{"formula": "WMo₃Se₈", "sg": "Pmm2, #25", "case": "(010) biaxial strain, ε = +0.75%", "xc": "GFN1-xTB (tight binding)", "remark": "doubtful: it relaxed to a cell whose proportions differ from the given one's by over 8%", "hole conductivity effective mass (directional harmonic mean) [m₀]": 0.936, "E_strain [meV per atom]": 1.034, "mean in-plane stress σ∥ (positive = tensile) [GPa]": 1.151}
{"formula": "beta-TaNO", "case": "[001] axis strained uniaxially by -2.4%", "xc": "PET-OMAD-S (machine-learned potential)", "E_strain [meV per atom]": 7.617, "tension-positive uniaxial stress [GPa]": -9.003}
{"formula": "alpha-NaH2N", "sg": "Fddd", "case": "+4.5% uniaxial strain along [001], other dimensions held", "xc": "PBEsol", "lowest zone-center optical phonon frequency (negative if imaginary) [cm^-1]": -40.25, "⟨ε∞⟩": 2.594, "long-wavelength index of refraction (isotropic average)": 1.611}
{"formula": "Nb₂WVO₈", "sg": "C2/m, #12", "xc": "revPBE", "remark": "not the ground state", "magnetic moment per atom [μB per atom]": 0.19}
{"formula": "Cu4In3Sn", "sg": "Pmm2", "case": "+1.2% uniaxial strain along [001]", "xc": "r²SCAN", "distance from Sn to its farthest first-shell neighbor [angstrom]": 2.803, "average lateral strain [%]": -0.403}
{"formula": "RbNiCl3", "sg": "P63/mmc", "xc": "PBEsol0", "largest local spin magnetic moment μ_spin [μ_B]": 1.637, "observed": "ordered moment 1.5 μB (hexagonal, for Ni, 4.2 K)"}
{"formula": "TeMoSe₆", "sg": "P4/mmm, #123", "case": "5 GPa", "xc": "PBEsol", "a [angstrom]": 4.973, "c [angstrom]": 10.02, "ρ_calc [g/cm3]": 4.675, "mean NN distance [angstrom]": 2.441, "mean distance between the selenium site and the 2 closest atoms [angstrom]": 2.492}
{"formula": "zinc(II) selenide", "xc": "GW (G₀W₀@LDA)", "computed electronic band gap [eV]": 1.81, "observed": "band gap 2.7 eV (p-type)"}
{"formula": "cubic palladium disulfide", "xc": "MACE-MPA-0 (machine-learned potential)", "V/N [Å³/atom]": 17.4, "observed": "PdS2 (Pbca): volume 18.99 Å³/atom (diffraction)"}
{"formula": "YAl₂N₃", "sg": "C2/c, #15", "xc": "r²SCAN", "V/N [Å³/atom]": 10.9}
{"formula": "grattarolaite (Fe3PO7)", "sg": "R3m", "xc": "PBE", "remark": "not the ground state", "largest local spin magnetic moment μ_spin [μ_B]": 3.957, "observed": "ordered moment 4.14 μB (rhombohedral, for Fe, neutron powder diffraction)"}
{"formula": "Nb4BPTe2", "sg": "P-3m1", "case": "+0.75% biaxial strain in the (0001) plane", "xc": "PET-OMat-S (machine-learned potential)", "E_strain [meV per atom]": 1.439, "mean in-plane stress σ∥ (positive = tensile) [GPa]": 1.716}
{"formula": "InGa₃Se₄", "sg": "P3m1, #156", "xc": "PBE+D3(BJ)", "E_form [eV/atom]": -0.53}
{"formula": "Ge₄SnSiN₈", "sg": "R3m, #160", "case": "(0001) biaxial strain, ε = -1%", "xc": "revPBE", "hole conductivity effective mass (directional harmonic mean) [m₀]": 0.714, "E_strain [meV per atom]": 3.522, "mean in-plane stress σ∥ (positive = tensile) [GPa]": -5.399}
{"formula": "Mg₆S₅Se", "sg": "P3m1, #156", "xc": "PBE+rVV10L", "computed electronic band gap [eV]": 2.62}
{"formula": "Mg₂CdFeO₄", "sg": "P4/mmm, #123", "xc": "HSE06", "computed electronic band gap [eV]": 0.00}